DFT results

Formula & Space group & System & Functional & Remark & Result & measured \\
\hline
Li$_{13}$Sb$_{3}$Te$_{2}$ & C2/m, monoclinic & - & DFT-PBEsol & - & calculated band-gap energy 1.10 eV & - \\
FeF$_{3}$ & P6/mmm, hexagonal & - & r2SCAN+U & - & energy gain of noncollinear order over the lowest collinear state 8.3 meV per magnetic atom; energy gain of noncollinear order at fixed geometry 8.8 meV per magnetic atom; energy gain of noncoplanar order over the lowest coplanar or collinear state 0.0 meV per magnetic atom; E(trial's own order) − E(lowest order found, collinear or not) 8.3 meV per magnetic atom; relative spin angle θ for the closest neighbors that are not collinear 120 °; resultant moment per magnetic site with spin orientations relaxed 0.00 μB & - \\
BaP$_{2}$N$_{4}$ & P$\bar{6}$2m, hexagonal & - & DFT-r2SCAN & - & ΔH$_{f}$ -1.04 eV/atom & - \\
NiMnFe$_{2}$O$_{6}$ & R3, rhombohedral & - & r2SCAN+U & - & mass density 5.44 g cm⁻³ & - \\
Ca$_{2}$GeICl$_{4}$ & P$\bar{3}$m1, trigonal & - & r2SCAN+rVV10 & - & net magnetic moment μ 0.00 μB per atom & - \\
PbMnO3 & R-3m & compare: structure & RPBE & - & RPBE equilibrium volume 14.50 Å³ per atom; RPBE formation energy -1.332 eV/atom; maximum atomic moment m$_{max}$ at the RPBE level 2.43 μB & - \\
TiH & Fm$\bar{3}$m, cubic & compare: structure & BEEF-vdW & - & E$_{f}$ (BEEF-vdW) -0.247 eV/atom; BEEF-vdW ensemble standard deviation of the formation energy 0.044 eV/atom; ensemble standard deviation of the energy relative to the lower-energy structure reported in its trial 38 meV/atom; ensemble probability of a negative energy relative to the trial's reported lower-energy structure 12 % & - \\
KMnO4 & I41/a & - & DD-RSH-CAM & - & calculated DD-RSH-CAM minimum direct gap minus fundamental gap 0.05 eV & - \\
Pu$_{3}$Rh$_{9}$Pb$_{2}$B$_{4}$ & P6/mmm, hexagonal & - & DFT-PBE & - & volume 15.8 Å³ per atom & - \\
Cr$_{2}$S$_{3}$ & C2/m, monoclinic & - & DFT-r2SCAN & - & calculated minimum vertical gap between the valence and conduction bands 0.55 eV & Cr2S3 (R-3): band gap = 0.98 eV (powder, UV-Vis absorption) \\
Th$_{4}$BC$_{3}$ & Pm$\bar{3}$m, cubic & - & DFT-r2SCAN & - & volume 19.6 Å³ per atom & - \\
CeY$_{2}$As$_{3}$ & P$\bar{3}$m1, trigonal & - & DFT-r2SCAN & the magnetic order is undecided & maximum local magnetic moment 0.89 μB; saturation magnetization 0.07 T; abs((N_↑ − N_↓)/(N_↑ + N_↓)) at E$_{F}$ 83 %; energy by which FM order is favored over the best competing order 0.0 meV per magnetic atom & - \\